Calculated properties

With r2SCAN meta-GGA, we obtain for SnGe₂O₆ (C2, No. 5) (-1.2% isotropic strain within the (001) plane) (remark: doubtful) a lattice parameter a of 9.037 Å. With PBE+D3(BJ), we obtain for tellurium-I (-1.5% isotropic strain within the (0001) plane) a lattice parameter a of 4.232 Å, a c of 6.027 Å, a ρ of 6.800 g/cm^3, a mean distance to the closest neighbouring atom of 2.945 Å, a shortest Te–neighbor distance in the first coordination shell of 2.945 Å and a distance from tellurium to the furthest atom in its first coordination sphere of 2.945 Å. Experiment gives unstrained Te (hexagonal (trigonal symmetry), P3121) a density of 6.24 g/cm³ (298 K). Experiment gives unstrained Te (hexagonal, P3121) a = 4.457, c = 5.927 Å. Calculations on Nb₂AsP (Cm, No. 8) (+1.6% uniaxial deformation along [100]) with DFT (PBE) yield a lattice parameter a of 12.26 Å, a b-axis length of 3.396 Å, a c of 10.19 Å, a ρ of 7.144 g/cm^3, a mean distance to the closest neighbouring atom of 2.567 Å and a shortest Nb–neighbor distance in the first coordination shell of 2.539 Å. With DFT (PBE), we obtain for NbZrCN (R3m, No. 160) a lattice parameter a of 3.212 Å, a c of 15.82 Å, a ρ of 7.408 g/cm^3, a mean distance to the closest neighbouring atom of 2.251 Å, a shortest N–neighbor distance in the first coordination shell of 2.278 Å and a distance from nitrogen to the furthest atom in its first coordination sphere of 2.318 Å. With r2SCAN meta-GGA, we obtain for Zr3Ni3Sb4 (I-43d) (at 2.5 GPa) a lattice parameter a of 9.037 Å, a ρ of 8.432 g/cm^3, a mean distance to the closest neighbouring atom of 2.594 Å, a shortest Zr–neighbor distance in the first coordination shell of 2.767 Å, a distance from zirconium to the furthest atom in its first coordination sphere of 3.144 Å and a volume change of -1.842 %. In experiments on Zr3Ni3Sb4 (I-43d) at ambient pressure, a = 9.062 Å (295 K, diffraction). Calculations on rock-salt rubidium iodide with r2SCAN meta-GGA yield a lattice parameter a of 7.404 Å, a ρ of 3.475 g/cm^3, a mean distance to the closest neighbouring atom of 3.702 Å, a shortest Rb–neighbor distance in the first coordination shell of 3.702 Å and a distance from rubidium to the furthest atom in its first coordination sphere of 3.702 Å. When it is measured, a = 7.34 Å and the density is 3.577 g/cm³ (single crystal, 240 K). With rev-vdW-DF2, we obtain for ZnPb₂SnO₅ (P3m1, No. 156) a lattice parameter a of 3.350 Å, a c of 14.86 Å, a ρ of 7.801 g/cm^3 and a mean distance to the closest neighbouring atom of 2.157 Å. Calculations on Fe₃TlSe₃ (P6₃/m, No. 176) (ferromagnetic configuration) with DFT (PBE) yield a lattice parameter a of 8.946 Å, a c of 4.199 Å, a ρ of 6.949 g/cm^3 and a mean distance to the closest neighbouring atom of 2.574 Å. With DFT (PBEsol), we obtain for V2O3 (R-3m) (-0.8% biaxial strain in the (0001) plane) a lattice parameter a of 5.976 Å, a c of 8.875 Å, a ρ of 2.720 g/cm^3, a mean distance to the closest neighbouring atom of 1.754 Å, a shortest V–neighbor distance in the first coordination shell of 1.754 Å and a distance from vanadium to the furthest atom in its first coordination sphere of 1.754 Å. Experimentally, unstrained V2O3 (R-3c) has a density of 4.843 g/cm³ (295.2 K). With DFT (PBE), we obtain for Al₂TaNbO₈ (Cm, No. 8) (-2% isotropic strain within the (001) plane) a lattice parameter a of 15.86 Å, a b-axis length of 3.541 Å, a c of 5.170 Å, a ρ of 5.215 g/cm^3, a mean distance to the closest neighbouring atom of 1.837 Å and a shortest Al–neighbor distance in the first coordination shell of 1.791 Å. With DFT (PBE), we obtain for Tb₃Co₃Ga (Cmcm, No. 63) a lattice parameter a of 4.125 Å, a b-axis length of 9.946 Å and a c of 12.93 Å. When it is measured, a = 4.109, b = 10.07, c = 13.07 Å (on the paper's own axes). With r2SCAN meta-GGA, we obtain for klockmannite copper(II) selenide (P6₃/mmc, No. 194) (-0.75% isotropic strain within the (0001) plane) a lattice parameter a of 3.957 Å, a c of 17.40 Å, a ρ of 6.018 g/cm^3, a mean distance to the closest neighbouring atom of 2.352 Å, a shortest Se–neighbor distance in the first coordination shell of 2.284 Å and a distance from selenium to the furthest atom in its first coordination sphere of 2.465 Å. As measured, unstrained CuSe (hexagonal, P63/mmc) has a = 3.94, c = 17.26 Å. As measured, unstrained CuSe (α, klockmannite, P63/mmc) has a density of 6.03 g/cm³ (directly measured density). With PBE+D3(BJ), we obtain for TaMoS₂Se₂ (P3m1, No. 156) a lattice parameter a of 3.290 Å, a c of 12.35 Å, a ρ of 7.158 g/cm^3, a mean distance to the closest neighbouring atom of 2.476 Å, a shortest Ta–neighbor distance in the first coordination shell of 2.448 Å and a distance from tantalum to the furthest atom in its first coordination sphere of 2.583 Å. With DFT (PBE), we obtain for Ge5Si3 (P3m1) (+1% biaxial strain in the (0001) plane) a lattice parameter a of 4.025 Å, a c of 13.04 Å, a ρ of 4.059 g/cm^3, a mean distance to the closest neighbouring atom of 2.448 Å, a shortest Ge–neighbor distance in the first coordination shell of 2.428 Å and a distance from germanium to the furthest atom in its first coordination sphere of 2.488 Å. Calculations on K₂Mn₃HfF₁₂ (R-3m, No. 166) with PBE+U yield a lattice parameter a of 7.612 Å and a c of 20.05 Å. With DFT (PBE), we obtain for Y₆ScInN₈ (C2/m, No. 12) (+2.25% uniaxial deformation along [001]) a lattice parameter a of 22.23 Å, a b-axis length of 3.407 Å, a c of 6.080 Å, a ρ of 5.840 g/cm^3, a mean distance to the closest neighbouring atom of 2.393 Å and a shortest Y–neighbor distance in the first coordination shell of 2.383 Å.